Simulation summary

PET-OMat-S (machine-learned potential) predicts that orthorhombic Ru2AgCu3 (Amm2, No. 38) (+1.5% [001] uniaxial strain) has a strain energy Es of 1.133 meV atom⁻¹ and an axial stress under uniaxial loading (tensile positive) of 1.771 GPa.
DFT (r2SCAN) predicts that monoclinic ordered Pb3Zn2SeTe0.5S3.5 (Pm, No. 6) has an enthalpy of formation of -0.7 eV/atom.
vdW-DF-C09 gives Ba2Au3P3 (Immm) (remark: doubtful: it includes the strain energy of another functional's geometry) an enthalpy of formation of -0.7 eV/atom.
HSE06+D3(BJ) predicts that C14H16N2Te6 (P-1) (at 4 GPa) has a computed Eg^dir of 1.099 eV and a harmonic mean of the directional hole effective masses of 1.225 mₑ.
PET-OMat-S (machine-learned potential) predicts that monoclinic Co3FeNi4 (Cm, No. 8) has a wavenumber of the lowest-lying optical phonon at the Brillouin zone centre (negative if imaginary) of 98.84 cm⁻¹.
DFT (PBEsol) gives tetragonal SrAu2P2 (I4/mmm, No. 139) a wavenumber of the lowest-lying optical phonon at the Brillouin zone centre (negative if imaginary) of -50.54 cm⁻¹.
DFT (PBEsol) predicts that hexagonal Cu3Sn (P63/mmc, No. 194) has an enthalpy of formation of 0.0 eV/atom. Measurements on Cu3Sn (ε) find a formation enthalpy of -33 kJ/mol (298 K).
DFT (PBEsol) predicts that monoclinic Zr3VN (C2/m, No. 12) has an enthalpy of formation of -0.7 eV/atom.
B1WC gives BaAu2HfS4 (I222) (on the lattice of BaAu2HfSe4) a computed Eg^dir of 2.941 eV.
DFT (LDA) gives triclinic C14H14N4Se4 (P-1, No. 2) (remark: doubtful: the gap is so narrow that the bands may be crossed or inverted) a computed VBM–CBM gap of 0.0 eV.
DFT (r2SCAN) predicts that Zn2SnSiAs4 (Ama2) has an enthalpy of formation of -0.2 eV/atom.
TPSS predicts that orthorhombic InGa2P2Sb (Imm2, No. 44) (remark: doubtful: the gap is so narrow that the bands may be crossed or inverted) has a computed Eg^dir of 0.143 eV.
DFT (PBEsol) predicts that monoclinic CuPd4Se (C2/m, No. 12) has a B0 of 169 GPa.
PBEsol+D3(BJ) predicts that C4F4S3 (P-1) has a V/N of 14 Å³ per atom.
DFT (PBEsol) predicts that CsKI2O6 (Pm) has an enthalpy of formation of -1.1 eV/atom.
r2SCAN+rVV10 predicts that hexagonal GeC (P63/mmc, No. 194) (-1.2% [0001] uniaxial strain) has a strain energy Es of 0.330 meV atom⁻¹ and an axial stress under uniaxial loading (tensile positive) of -0.427 GPa.
r2SCAN+SOC gives tetragonal Ta8Ru3Zn (P4/mmm, No. 123) a V/N of 16 Å³ per atom.
DFT (PBEsol) predicts that cubic UNiCu4 (F-43m, No. 216) has a VRH shear modulus G of 70.10 GPa, an aggregate Young's modulus Y (VRH) of 185.0 GPa, an elastic modulus C11 of 259.4 GPa, an elastic modulus C12 of 126.2 GPa, an elastic modulus C44 of 72.54 GPa and a Poisson's ratio (Voigt–Reuss–Hill average) of 0.319.
DFT (r2SCAN) predicts that orthorhombic ordered PtGe0.5Sn0.5 (Fdd2, No. 43) has a B0 of 151 GPa.
DFT (r2SCAN) gives orthorhombic Y4AgAuZn2 (Pmm2, No. 25) a mass density of 7.138 g/cm^3, an average distance from each atom to its closest neighbor of 3.073 angstrom, a unit-cell parameter a of 3.597 angstrom, a b lattice parameter of 5.054 angstrom, a c-axis length of 10.12 angstrom and a ⟨d⟩ from the Ag site to its 14 NNs of 3.323 angstrom.
hybrid DFT (HSE06) gives V5Pt (C2/m) an electronic density of states near the Fermi level (within about 0.2 eV) of 0.468 states/eV per atom, a VRH shear modulus G of 82.28 GPa, an aggregate Young's modulus Y (VRH) of 221.2 GPa, a Poisson's ratio (Voigt–Reuss–Hill average) of 0.344, an isotropic aggregate VP of 6.067 km s⁻¹ and a polycrystalline transverse sound velocity of 2.958 km s⁻¹.
hybrid DFT (HSE06) predicts that tetragonal MgPt2Ni (P4/mmm, No. 123) (AFM, alternating (100) planes) has a computed VBM–CBM gap of 0.0 eV.
MACE-MPA-0 (machine-learned potential) gives tetragonal VFe2Ni3 (P4/mmm, No. 123) (under biaxial strain of +1.6% in the (001) plane) a V/N of 12 Å³ per atom.
DFT (PBEsol) predicts that tetragonal TiWMn (I4mm, No. 107) (under biaxial strain of -1% in the (110) plane) has an electronic density of states near the Fermi level (within about 0.2 eV) of 0.452 states/eV per atom, an average vF of 5.424 10⁵ m/s, a strain energy Es of 3.263 meV atom⁻¹ and an avg. in-plane stress (+ = tension) of -3.764 GPa.
WC gives LiSr2AuO4 (P4/mmm) a computed VBM–CBM gap of 1.3 eV.
PET-OMat-S (machine-learned potential) predicts that rhombohedral Ru3Te2 (R32, No. 155) has an enthalpy of formation of 0.3 eV/atom.
WC gives L12-ordered CoPt3 (-0.5% [001] uniaxial strain) a magnetization M of 0.7 μB per atom. In the lab, unstrained Co0.25Pt0.75 (Pm-3m) shows a saturation moment per atom of 0.61 μB.
WC gives rhombohedral PtAuPb2 (R-3m, No. 166) an electronic density of states near the Fermi level (within about 0.2 eV) of 0.432 states/eV per atom and an average vF of 10.30 10⁵ m/s.
PET-MAD-S 1.6 (machine-learned potential) predicts that tetragonal Pt3PdIn2 (P4/mmm, No. 123) has a V/N of 17 Å³ per atom.
MACE-MPA-0 (machine-learned potential) predicts that Pd4AuNiSn4 (Pm) has a B0 of 99 GPa.
LMBJ gives triclinic CuAs2O6 (P-1, No. 2) (-2.4% [010] uniaxial strain) a max. atomic spin moment ms of 0.812 μ_B.
HSE06+D3(BJ) gives Hf3S4Te2 (P3m1) (remark: doubtful: it includes the strain energy of another functional's geometry) an enthalpy of formation of -1.5 eV/atom.